DFT results

Within GGA-PBE, a (100)-oriented PbMgO2 surface (space group P4/nmm, No. 129) (thickness t = 9.6 Å) is found to have an average distance from each atom to its closest neighbor of 2.103 Å, a slab thickness between the outermost nuclei of 9.099 Å and a separation of the closest pair of atoms of 1.893 Å. The (001) surface of Mg2ZnSi2 (space group P2/c) (10.0 Å film) was studied in GGA-PBE (remark: doubtful: it includes the strain energy of another functional's geometry), where its surface energy γ equals 0.77 J/m2. a (110)-oriented TiTaSi4 surface (space group F222, No. 22) (thickness t = 8.3 Å) was studied in r2SCAN meta-GGA, where its average distance from each atom to its closest neighbor equals 2.508 Å, its slab thickness between the outermost nuclei equals 7.237 Å and its separation of the closest pair of atoms equals 2.464 Å. HfW2TiO8 (space group Cmmm, No. 65) was studied in GGA-PBEsol, where its E_f equals -2.61 eV per atom. Within DFT-LDA, Cd2SSe (space group P4/mmm, No. 123) is found to have a mean atomic volume of 20.7 Å³ per atom. a (11-20)-oriented Cd5S4Se surface (space group R3m, No. 160) (thickness t = 4.2 Å) was studied in GGA-PBEsol, where its VBM depth below vacuum equals 5.91 eV. The point defect Ge(Sb) (site 6 of 6) in In2Ga3AlSb6 (space group P3m1, No. 156) (1 in every 18 substituted) was studied in PBEsol+D3(BJ) (remark: doubtful: it includes the strain energy of another functional's geometry), where its ΔE_sub equals 0.53 eV. Within GGA-PBEsol, the point defect Fe(Pt) (next to 4 Co, 4 Ni and 4 Pt) in MnCoPt3Ni3 (space group P4mm, No. 99) (16.7% Fe-doped) is found to have a density of states within about 0.4 eV of the Fermi energy of 1.116 states/eV per atom, a spin polarization near the Fermi level of -35.13 %, a net spin magnetisation per cell of 18.46 Bohr magnetons and a highest spin moment of any atom of 3.380 Bohr magnetons. The point defect H(i)× in C16 Zr2Fe (24-site supercell) was studied in r2SCAN meta-GGA, where its maximum displacement of a host atom from its unrelaxed position equals 0.040 Å. Within GGA-PBEsol, a (010)-oriented VWSi4 surface (space group Cmmm, No. 65) (thickness t = 11.7 Å) is found to have a density of states within about 0.2 eV of the Fermi energy of 0.594 states/eV per atom. Experimentally, CuInSe2 (I-42d) has an ionisation energy of 5.65 eV (single crystal, (011) face, photoelectron spectroscopy). a (110)-oriented alpha-CuInSe2 surface (thickness t = 8.2 Å) was studied in r2SCAN meta-GGA, where its VBM depth below vacuum equals 5.17 eV. SnSe2O6 (space group P2_1/c, No. 14) was studied in HSE06@PBE, where its calculated widest band gap in the vicinity of the Fermi level equals 4.776 eV and its calculated highest occupied to lowest unoccupied eigenvalue gap equals 4.776 eV. Ti3Co3SiGe2 (space group P-6, No. 174) was studied in GGA-PBE, where its calculated density equals 6.727 g cm⁻³, its average distance from each atom to its closest neighbor equals 2.424 Å, its lattice constant a equals 6.115 Å, its lattice parameter c equals 3.764 Å, its average bond length from Ge to its 9 closest atoms equals 2.524 Å and its average bond length from Si to its 9 closest atoms equals 2.496 Å. MnFeAl2Sn2 (space group P-4m2, No. 115) was studied in PET-OMat-S (machine-learned potential), where its Hill shear modulus equals 41.90 GPa, its Young's modulus (Voigt–Reuss–Hill average) equals 106.6 GPa, its C11 equals 144.9 GPa, its C12 equals 55.67 GPa, its C13 equals 34.31 GPa and its C33 equals 163.5 GPa. Within GGA-PBE, the point defect In(Al) in Al (space group Fm-3m, No. 225) (12.5% In-doped) is found to have a lattice constant a of 4.150 Å, a doped-site bond distance d_avg, averaged over the 12 nearest neighbours of 2.935 Å and a volumetric strain based on volume per atom of 8.410 %. The point defect Ga(Sb) in Cu2Sb (space group P4/nmm, No. 129) (1 in every 8 substituted) was studied in DFT-LDA (remark: doubtful: it includes the strain energy of another functional's geometry), where its ΔE_sub equals 0.03 eV. Within DFT-LDA, S substituting for P (3-fold site) in Al5BN4P2 (space group P3m1) (1 in 8) is found to have a density of states within about 0.4 eV of the Fermi energy of 0.161 states/eV per atom. Within PW91, a neutral Al vacancy (4-fold site) in InGaAl2O6 (space group Cm) (30-atom cell) is found to have a net spin magnetisation per cell of 2.999 Bohr magnetons and a highest spin moment of any atom of 0.463 Bohr magnetons. Within PBE+D3(BJ), a nanosheet of ZrSSe (space group P-3m1, No. 164) (2 monolayers) is found to have an average distance from each atom to its closest neighbor of 2.613 Å, a thickness d from the bottommost to the topmost atom of 9.315 Å and a mean interlayer spacing ⟨d⟩ of 5.971 Å. Within GGA-PBEsol, Se substituting for Br (site 1 of 2) in Li3Cl2Br (space group P3m1) (25% Se) (remark: doubtful: the moment doesn't fit the electron count, so bands are partly filled on this k-mesh) is found to have a net spin magnetisation per cell of 0.556 Bohr magnetons and a highest spin moment of any atom of 0.549 Bohr magnetons. The (100) surface of CoAgIr (space group Imm2) (5.4 Å film) was studied in PET-OMat-S (machine-learned potential), where its surface energy γ equals 1.79 J/m2. Within GGA-PBEsol, the point defect Al(Fe) in γ-TiFeH2 (space group Cmmm, No. 65) (25% Al-doped) (remark: doubtful) is found to have a volumetric strain based on volume per atom of 5.583 %. Measurements on InP (zincblende, F-43m) find an electron affinity of 4.38 eV. Within HSE06@PBE, the (10-10) surface of wurtzite InP (space group P63mc) (10.9 Å film) is found to have an electron affinity of 4.01 eV. The point defect C(N) (next to 3 Ga and 1 Sc) in Ga2ScN3 (space group P6_3mc, No. 186) (1 in every 24 substituted) was studied in HSE06+D3(BJ), where its calculated highest occupied to lowest unoccupied eigenvalue gap equals 1.397 eV, its net spin magnetisation per cell equals 1 Bohr magnetons and its highest spin moment of any atom equals 0.450 Bohr magnetons. a (110)-oriented tetragonal GeS2 surface (space group I-42d, No. 122) (thickness t = 9.8 Å) was studied in HSE06 hybrid DFT, where its electron affinity equals 4.29 eV. Within GGA-PBEsol, the point defect Sb(Si) (next to 4 Ge, 3 Nb, 1 Si and 2 W) in NbWGeSi3 (space group Pm, No. 6) (1 in every 12 substituted) is found to have a ΔE_sub of 1.46 eV. Within rSCAN, a slab cut parallel to the (111) plane of Mg2Ge (ca. 11 Å thick, outermost magnesium exchanged for tin) is found to have a density of states within about 0.2 eV of the Fermi energy of 0.144 states/eV per atom. Within PBEsol+D3(BJ), the point defect V(F)× in L-SbOF (24-site supercell) is found to have a calculated widest band gap in the vicinity of the Fermi level of 1.341 eV and a calculated highest occupied to lowest unoccupied eigenvalue gap of 0.614 eV. The point defect V(Te)× in CdZnSeTe (space group R3m, No. 160) (28-atom cell, chemical potentials of the pure elements) was studied in DFT-LDA (remark: doubtful: it includes the strain energy of another functional's geometry), where its energy of formation equals 3.48 eV. Within GGA-PBEsol, a (001)-oriented Ni3In2Bi2 surface (space group C2/m, No. 12) (thickness t = 5.1 Å) is found to have a work function of 4.21 eV. B3P2N (space group Cmc2_1, No. 36) was studied in GGA-PBE, where its hole eff. mass (directional harmonic avg.) equals 0.573 m_e and its enthalpy of mixing ΔH_mix from the P63mc end members BN and BP equals 267.5 meV per atom. Within PBE+D3(BJ), the point defect As(S) in SbSI (space group Pnma, No. 62) (1 in every 8 substituted) is found to have a lattice constant a of 8.487 Å, a cell length b of 4.036 Å, a lattice parameter c of 10.18 Å, a doped-site bond distance d_avg, averaged over the 3 nearest neighbours of 2.741 Å and a volumetric strain based on volume per atom of 0.809 %.